Benchmark for PbCu(SO4)(OH)2 (P21/m)

Volume. Calculations give 11.12 Å³/atom with r2SCAN+rVV10 and 11.12 Å³/atom with r2SCAN+U+rVV10. Experiment gives 11.35 Å³/atom (diffraction).

Density. Calculations give 5.44 g/cm³ with r2SCAN+rVV10 and 5.44 g/cm³ with r2SCAN+U+rVV10. Measurements give 5.3 g/cm³ (linarite), 5.4 g/cm³ (linarite, specific gravity), 5.35 g/cm³ (linarite, specific gravity) and 5.319 g/cm³ (linarite, calculated from X-ray cell).

Curie-Weiss temperature. Calculations give 25 K with r2SCAN+U+rVV10. Measurements give 27 K (from the ²⁰⁷Pb NMR shift, on a natural single crystal).